Calculations on the orthorhombic Sc7Si2Te2(010) surface (space group Imm2, #44) with r2SCAN meta-GGA yield a surface energy σ of 0.8 J/m^2.
Calculations on rhombohedral Ca3LiO6Ru (space group R-3c, #167) (gap: HSE06, wavelength: 193, thickness: 500) with r2SCAN meta-GGA yield a calculated Kane energy at the minimum direct band gap of 0.15 eV.
With r2SCAN+U, we obtain for monoclinic B2O4V (space group C2/c, #15) a max. atomic moment of 2.18 Bohr magnetons, a magnetic polarization J of 0.00 T and an energy by which FM order is favored over the best competing order of -231 meV per magnetic atom.
With r2SCAN+rVV10, we obtain for the (102) surface of chalcopyrite CdGeP2 (space group I-42d) a surface energy σ of 0.9 J/m^2.
Calculations on tetragonal Fe4Ir (space group I4/m, #87) with r2SCAN+rVV10 yield a CIELAB a* − b* of -2.4.
Calculations on trigonal BiCaF6Na (space group P3, #143) (wavelength: 355, thickness: 2000, diameter: 80, bias: 5, gap: HSE06, bands: semilocal, hole mobility: 0.5) with HSE06, with r2SCAN's spin-orbit correction (remark: with an input set by hand) yield a calculated photodiode E_g of 5.37 eV.
With RPBE, we obtain for Zr2Co3Ga (space group P63/mmc) (compare: mixture) a V_RPBE of 14.75 Å3/atom, an E_form (GGA-RPBE) of -0.400 eV per atom and a maximum atomic moment m_max at the RPBE level of 0.00 Bohr magnetons.
With HSE06 hybrid DFT, we obtain for Pb2WO5 (space group C2/m) a formation enthalpy of -1.7 eV per atom.
Calculations on FeSbS (space group P21/c) with r2SCAN+rVV10 yield a calculated bandgap energy of 0.9 eV.
Calculations on orthorhombic La3NS3 (space group Pnma, #62) with HSE06 hybrid DFT yield a calculated E_g^dir of 2.22 eV, a calculated band gap with SOC of 2.21 eV, a density of 5.16 g/cm^3 and a formation energy with respect to competing phases of -21 meV/atom.
As measured, CaO3Si (P-1) has a volume of 12.56 Å³/atom (diffraction). Calculations on monoclinic CaO3Si (space group P2_1/c, #14) with r2SCAN meta-GGA yield an atomic volume of 12 Å3/atom.
Calculations on NaCaBe2(BO3)2F (space group Cc) with a fit to the RPA's screening (on r2SCAN's bands) yield a range-separation parameter of 1.44 Å⁻¹.
Calculations on orthorhombic BaP4Te2 (space group Pnma, #62) with perturbation theory (r2SCAN) yield an ε_∞ used in AMSET of 9.9.
With anisotropic Eliashberg theory in r2SCAN, we obtain for YZrB4 (space group P6/mmm) a T_c (anisotropic Eliashberg, r2SCAN, any SOC correction included) of 0.0 K.
With r2SCAN+rVV10, we obtain for K3GdI6 (space group P21/c) (remark: the magnetic order is undecided) a max. atomic moment of 7.00 Bohr magnetons, a magnetic polarization J of 0.19 T and an energy by which FM order is favored over the best competing order of 0.0 meV per magnetic atom.
Calculations on monoclinic CuO3Ta (space group C2/m, #12) with r2SCANh (remark: without LO-TO splitting) yield a highest optical phonon frequency at Γ of 942 cm-1.
Calculations on SrCaZn2 (space group Pmc21) with r2SCAN meta-GGA yield an intrinsic London penetration depth from r²SCAN, with any correction for spin-orbit coupling of 63 nm, a clean-limit coherence length (r2SCAN, with any SOC correction) of 2089 nm, a λ_ep⟨(ħω)²⟩ in r²SCAN, including any correction for spin–orbit coupling of 57 meV² and a r2SCAN logarithmically averaged phonon energy ħω_log, with the spin-orbit coupling correction if any of 9.5 meV.
Calculations on orthorhombic LaPrS3 (space group Pnma, #62) (temperature: 300) with HSE06 hybrid DFT yield a lattice thermal conductivity (LTC) along the highest-LTC direction, HSE06-BTE, 300 K of 3.67 W/(m K), an orientation-averaged phonon thermal conductivity at 300 K excluding phonon-isotope scattering (BTE with the HSE06 hybrid functional) of 2.59 W/(m K), a four-phonon scattering fraction for heat-carrying phonons at 300 K (BTE, HSE06) of 4.6 %, a phonon mean free path at 50% cumulative lattice thermal conductivity at 300 K (BTE, HSE06) of 22.6 nm, a κ_L along a at 300 K (HSE06, BTE) of 2.33 W/(m K) and a lattice thermal conductivity along the b axis at 300 K from the Boltzmann transport equation with HSE06 of 3.67 W/(m K).
Calculations on tetragonal InLaO (space group P4/nmm, #129) with r2SCAN meta-GGA yield a density of 6.02 g/cm^3, a cohesive energy E_c of 5.29 eV per atom and a D(E_F) of 0.47 per eV per atom.
With HISS, we obtain for orthorhombic GaLaOSe2 (space group Pca2_1, #29) a calculated HISS band gap of 2.93 eV and a calculated difference between the lowest direct and fundamental band gaps (E_dir − E_g) in HISS of 0.00 eV.
Calculations on monoclinic AlLi2Ni3O6 (space group C2, #5) with Boltzmann equation in r2SCAN+U (remark: without scattering by spins) yield a ratio of the largest to the smallest principal lattice thermal conductivity at 300 K in r2SCAN with a Hubbard U correction of 1.21, a smallest principal value of the r2SCAN+U lattice thermal conductivity tensor at 300 K of 9.28 W/(m K) and a κ_l,avg (300 K, phonon BTE, r2SCAN+U) of 10.55 W/(m K).
With r2SCAN meta-GGA, we obtain for the monoclinic AsMgPSi(010) surface (space group Cc, #9) a surface energy σ of 0.8 J/m^2.
With r2SCAN+rVV10, we obtain for rhombohedral GeSc4Te3 (space group R-3m, #166) a density of 5.46 g/cm^3, a formation energy with respect to competing phases of 45 meV/atom, a cohesive energy E_c of 4.81 eV per atom and a D(E_F) of 0.44 per eV per atom.
With r2SCAN meta-GGA, we obtain for tetragonal Al2GeMgN4 (space group I-42m, #121) a high-frequency dielectric constant ε_∞ (r2SCAN) of 4.48.